Computed values

| compound | symmetry | method | atomic volume [Å³ per atom] | measured |
|---|---|---|---|---|
| corundum-type diindium trioxide | R-3c, No. 167 | DFT (LDA) | 13 | volume = 12.61 Å³/atom (diffraction) |